DFT results

r2SCAN+rVV10 gives dry ice (CO2) (remark: doubtful) an average volume per atom of 13 Å³ per atom. In experiments on CO2 (Pa-3), the volume is 14.82 Å³/atom (150 K, diffraction).